First-principles data

Formula & Symmetry & Case & lab value & Method & Remark & Result \\
\hline
MnO$_4$RbSb & #62 & - & - & PBE+U & - & lattice parameter a 9.152 Å; b lattice parameter 6.353 Å; cell length c 9.970 Å \\
Na2V3S6Te & P-62m & - & - & PET-MAD-S 1.6 (machine-learned potential) & - & ΔE$_f$ -1.1 eV/atom \\
Pt$_3$W & #139 & - & - & RPBE & without LO-TO splitting & highest phonon wavenumber at q = 0 (without LO–TO splitting) 170 1/cm \\
B$_2$GdIr$_2$ & #70 & - & - & PBE+U & - & max. atomic spin moment m$_s$ 6.940 μB \\
Ag$_2$GaH$_8$Y & #82 & - & - & PET-MAD-S 1.6 (machine-learned potential) & without LO-TO splitting & highest phonon wavenumber at q = 0 (without LO–TO splitting) 1839 1/cm \\
Ge$_4$NiPt$_2$Ru & #6 & - & - & DFT-PBEsol & - & lattice parameter a 5.500 Å; b lattice parameter 3.577 Å; cell length c 6.161 Å; density 11.51 g cm⁻³; average distance from each atom to its closest neighbor 2.444 Å; cell angle beta (conventional cell) 90.00 ° \\
Ga$_3$InO$_6$ & #8 & - & - & DFT-PBE & - & cell volume per atom 12 A^3/atom \\
AgCl$_2$Li & #166 & - & - & DFT-PBEsol & - & average electron effective mass 0.37 m_e \\
AlP$_2$Sc & #166 & - & - & DFT-PBE & - & density of states within about 0.2 eV of the Fermi energy 0.137 states/eV per atom \\
CGe$_2$Pb$_3$ & #8 & - & - & PET-MAD-S 1.6 (machine-learned potential) & - & frequency of the lowest Γ-point optical mode (negative values denote imaginary frequencies) 30.71 1/cm \\
Mo$_3$NbTa & #8 & under uniaxial strain of +1% in the [010] direction & - & DFT-PBEsol & - & lattice parameter a 10.04 Å; b lattice parameter 3.208 Å; cell length c 7.079 Å; density 11.51 g cm⁻³; average distance from each atom to its closest neighbor 2.739 Å; d$_{min}$(Ta–first shell) 2.755 Å \\
FeO (iron(II) oxide) & #225 & - & - & DFT-PBE & - & net spin moment 2.0 μB per atom \\
CrIn2O4 & Fd-3m & - & - & DFT-PBEsol & not the ground state & ΔE$_f$ -1.4 eV/atom \\
zinc-blende ZnS & F-43m & +0.8% biaxial strain in the (001) plane & unstrained ZnS (F-43m): volume = 19.78 Å³/atom (diffraction) & DFT (LDA) & - & cell volume per atom 19 A^3/atom \\
epsilon-TiH2 & I4/mmm & - & - & DFT-PBE & - & density of states within about 0.2 eV of the Fermi energy 0.375 states/eV per atom; directionally averaged bare plasma frequency 3.192 eV; in-plane Drude plasma frequency 3.122 eV; Drude plasma energy ħω_p along the c axis 3.326 eV; orientation-averaged ρλ product 15.14 10⁻¹⁶ Ω m²; bulk resistivity × MFP, basal plane 15.87 10⁻¹⁶ Ω m² \\
AlCu$_2$GaO$_4$ & #164 & under biaxial strain of +3.6% in the (10$\bar{1}$0) plane & - & MACE-MPA-0 (machine-learned potential) & - & frequency of the lowest Γ-point optical mode (negative values denote imaginary frequencies) 66.94 1/cm \\
TiWCN & P3m1 & -3% uniaxial strain along [0001] & - & DFT-PBE & - & density of states within about 0.2 eV of the Fermi energy 0.415 states/eV per atom; avg. Fermi velocity v$_F$ 2.365 10⁵ m/s; spin polarization around the Fermi energy -0.13 %; max. atomic spin moment m$_s$ 0.339 μB \\
AuGdIn$_4$ & #63 & - & - & PBE+U & - & cell volume per atom 25 A^3/atom \\
Pb$_2$SnSr & #123 & at 1 gigapascals & - & DFT-PBE & - & cell volume per atom 30 A^3/atom \\
RhRu & #5 & at 16 gigapascals & - & DFT-r2SCAN & - & cell volume per atom 13 A^3/atom \\
Al$_2$AsSb & #160 & +2% biaxial (11$\bar{2}$0) strain at constant perpendicular cell length & - & DFT-PBE & - & ΔE vs. the undeformed cell 8.557 meV atom⁻¹; average in-plane stress (tensile positive) 2.551 GPa \\
GaAlAsSb & R3m & - & - & PET-OMAD-S+D3(BJ) (machine-learned potential) & - & elastic constant C$_{44}$ 28.16 GPa; Poisson's ratio (Voigt–Reuss–Hill average) 0.281; empirical Vickers hardness estimate 4.826 GPa; longitudinal wave velocity of the polycrystalline aggregate 4.620 km s⁻¹; polycrystalline transverse sound velocity 2.550 km s⁻¹; Debye temperature (elastic) 290.2 K \\
Ge$_5$Si$_9$ & #160 & under uniaxial strain of -1.5% in the [0001] direction & - & DFT-PBE & - & cell volume per atom 21 A^3/atom \\
GeNiPdSi & #99 & +1.6% biaxial (100) strain at constant perpendicular cell length & - & RPBE & - & density of states within about 0.2 eV of the Fermi energy 0.312 states/eV per atom \\